MnLaSbO (space group P4/nmm, No. 129)
functional: r2SCAN
remark: without scattering by spins
phononic thermal conductivity κ_ph parallel to the crystallographic a axis at 300 K from the BTE at the r2SCAN level: 7.47 W/(m·K)
κ_L along b at 300 K (r2SCAN, phonon BTE): 7.47 W/(m·K)
lattice thermal conductivity along [001] at 300 K obtained by solving the BTE with r2SCAN force constants: 3.52 W/(m·K)
isotope-pure κ_ph at T = 300 K, averaged over directions (BTE, r2SCAN): 6.16 W/(m·K)
max. principal κ_L (300 K, BTE, r2SCAN): 7.47 W/(m·K)

Zn2WO7Se (space group P21, No. 4)
functional: r2SCAN
phononic thermal conductivity κ_ph parallel to the crystallographic a axis at 300 K from the BTE at the r2SCAN level: 1.33 W/(m·K)
κ_L along b at 300 K (r2SCAN, phonon BTE): 1.05 W/(m·K)
lattice thermal conductivity along [001] at 300 K obtained by solving the BTE with r2SCAN force constants: 1.01 W/(m·K)
MFP below which phonons contribute 50% of κ_lat at 300 K (r²SCAN, BTE): 13.9 nm
isotope-pure κ_ph at T = 300 K, averaged over directions (BTE, r2SCAN): 1.13 W/(m·K)
fractional four-phonon contribution to the inverse lifetime of heat-carrying phonons at 300 K from Boltzmann transport theory at the r2SCAN level: 24.0 %

D-type Er2Si2O7
functional: r2SCAN
phononic thermal conductivity κ_ph parallel to the crystallographic a axis at 300 K from the BTE at the r2SCAN level: 6.13 W/(m·K)
κ_L along b at 300 K (r2SCAN, phonon BTE): 5.62 W/(m·K)
lattice thermal conductivity along [001] at 300 K obtained by solving the BTE with r2SCAN force constants: 6.36 W/(m·K)
MFP below which phonons contribute 50% of κ_lat at 300 K (r²SCAN, BTE): 55.3 nm
isotope-pure κ_ph at T = 300 K, averaged over directions (BTE, r2SCAN): 6.12 W/(m·K)
fractional four-phonon contribution to the inverse lifetime of heat-carrying phonons at 300 K from Boltzmann transport theory at the r2SCAN level: 10.0 %
observed: Er2Si2O7 (C2/m): thermal conductivity = 4.6 W/(m K) (polycrystal, 295 K, steady-state thermoreflectance)

tetragonal AgTmTe2
functional: r2SCAN
phononic thermal conductivity κ_ph parallel to the crystallographic a axis at 300 K from the BTE at the r2SCAN level: 1.12 W/(m·K)
κ_L along b at 300 K (r2SCAN, phonon BTE): 1.12 W/(m·K)
lattice thermal conductivity along [001] at 300 K obtained by solving the BTE with r2SCAN force constants: 1.11 W/(m·K)
MFP below which phonons contribute 50% of κ_lat at 300 K (r²SCAN, BTE): 33.6 nm
isotope-pure κ_ph at T = 300 K, averaged over directions (BTE, r2SCAN): 1.12 W/(m·K)
fractional four-phonon contribution to the inverse lifetime of heat-carrying phonons at 300 K from Boltzmann transport theory at the r2SCAN level: 13.0 %

Cu2HgSiS4 (space group Pmn21)
functional: r2SCAN
phononic thermal conductivity κ_ph parallel to the crystallographic a axis at 300 K from the BTE at the r2SCAN level: 1.72 W/(m·K)
κ_L along b at 300 K (r2SCAN, phonon BTE): 1.18 W/(m·K)
lattice thermal conductivity along [001] at 300 K obtained by solving the BTE with r2SCAN force constants: 1.51 W/(m·K)
MFP below which phonons contribute 50% of κ_lat at 300 K (r²SCAN, BTE): 111.2 nm
isotope-pure κ_ph at T = 300 K, averaged over directions (BTE, r2SCAN): 1.48 W/(m·K)
fractional four-phonon contribution to the inverse lifetime of heat-carrying phonons at 300 K from Boltzmann transport theory at the r2SCAN level: 24.7 %

BaLiSb (space group P63/mmc, No. 194)
functional: r2SCAN+rVV10
phononic thermal conductivity κ_ph parallel to the crystallographic a axis at 300 K from the BTE at the r2SCAN level: 3.89 W/(m·K)
κ_L along b at 300 K (r2SCAN, phonon BTE): 3.89 W/(m·K)
lattice thermal conductivity along [001] at 300 K obtained by solving the BTE with r2SCAN force constants: 3.49 W/(m·K)
MFP below which phonons contribute 50% of κ_lat at 300 K (r²SCAN, BTE): 25.7 nm
isotope-pure κ_ph at T = 300 K, averaged over directions (BTE, r2SCAN): 3.85 W/(m·K)
fractional four-phonon contribution to the inverse lifetime of heat-carrying phonons at 300 K from Boltzmann transport theory at the r2SCAN level: 23.7 %

Rb2TeS4 (space group C2/m, No. 12)
functional: r2SCAN
phononic thermal conductivity κ_ph parallel to the crystallographic a axis at 300 K from the BTE at the r2SCAN level: 0.98 W/(m·K)
κ_L along b at 300 K (r2SCAN, phonon BTE): 0.81 W/(m·K)
lattice thermal conductivity along [001] at 300 K obtained by solving the BTE with r2SCAN force constants: 1.48 W/(m·K)
MFP below which phonons contribute 50% of κ_lat at 300 K (r²SCAN, BTE): 9.1 nm
isotope-pure κ_ph at T = 300 K, averaged over directions (BTE, r2SCAN): 0.99 W/(m·K)
fractional four-phonon contribution to the inverse lifetime of heat-carrying phonons at 300 K from Boltzmann transport theory at the r2SCAN level: 12.8 %

Na2AgP (space group Cmcm)
functional: r2SCAN
phononic thermal conductivity κ_ph parallel to the crystallographic a axis at 300 K from the BTE at the r2SCAN level: 1.55 W/(m·K)
κ_L along b at 300 K (r2SCAN, phonon BTE): 1.49 W/(m·K)
lattice thermal conductivity along [001] at 300 K obtained by solving the BTE with r2SCAN force constants: 1.94 W/(m·K)
MFP below which phonons contribute 50% of κ_lat at 300 K (r²SCAN, BTE): 8.7 nm
isotope-pure κ_ph at T = 300 K, averaged over directions (BTE, r2SCAN): 1.66 W/(m·K)
fractional four-phonon contribution to the inverse lifetime of heat-carrying phonons at 300 K from Boltzmann transport theory at the r2SCAN level: 14.6 %